First-principles data

Task: estimate the RPBE result for the (11-20) MgCd2Te3 surface [P3m1, #156] (7.0 Å slab).
Answer: electron affinity 3.48 eV

Task: estimate the DFT-PBEsol result for a thin film exposing the (110) face of PbSe (thickness: approx. 9 Å).
Answer: electron affinity 3.73 eV

Task: estimate the revPBE result for a thin film exposing the (110) face of KCl (~11 Å thick, outermost K replaced by Ag).
Answer: electron affinity 4.07 eV

Q: What does MS2 give for the (10-10) surface of MgTe [P6422] (14.2 Å film)?
A: The electron affinity is 3.93 eV.

Q: What does DFT-r2SCAN give for the (11-20) ordered GaP0.2As0.8 surface [R3m, #160] (4.0 Å slab)?
A: The electron affinity is 3.66 eV.

Task: estimate the DFT-HSE06 result for the (111) vacancy-ordered double perovskite Cs2TiCl6 surface (17.6 Å slab).
Answer: electron affinity 3.85 eV

Task: estimate the DFT-PBEsol result for the (100) Mg3F2Br4 surface [I4/mmm, #139] (7.7 Å slab).
Answer: electron affinity 3.45 eV

Q: What does DFT-PBE give for the (11-20) surface of BaCaF4 [R-3m] (8.4 Å film)?
A: The electron affinity is 0.94 eV.

Task: estimate the DFT-PBEsol result for a sheet of SnPtS4.
Answer: electron affinity 4.89 eV

Task: estimate the HSEsol result for the (101) Sc2BiO4Br surface [P4/mmm, #123] (7.2 Å slab).
Answer: electron affinity 2.22 eV

Task: estimate the DFT-PBE result for a thin film exposing the (11-20) face of Al4C2Si (approximately 7 Å thick, indexed in the ordered unit cell, with Sn on the outermost Si sites).
Answer: electron affinity 4.05 eV

Q: What does DFT-r2SCAN give for the (110) rutile-type SiO2 surface (8.9 Å slab)?
A: The electron affinity is 3.70 eV.
Experiment gives SiO2 (amorphous) an electron affinity of 0.9 eV (300 K, approximate).

Task: estimate the DFT-PBEsol result for a sheet of rhombohedral GeSe [R3m] (1 layer) (remark: doubtful).
Answer: electron affinity 3.84 eV
Experimentally, GeSe (Pnma) has an electron affinity of 4.27 eV (ionisation energy less the band gap).

Task: estimate the DFT-PBEsol result for the (001) surface of ZnWO4 [P2/c] (10.0 Å film).
Answer: electron affinity 4.41 eV

Q: What does DFT (LDA) give for the (100) tetragonal ZrO2 surface (5.4 Å slab)?
A: The electron affinity is 2.73 eV.
In the lab, ZrO2 (phase not stated) shows an electron affinity of 2.07 eV.

Task: estimate the PBEsol+D3(BJ) result for the (100) surface of rutile GeO2 [P42/mnm] (8.9 Å film).
Answer: electron affinity 6.08 eV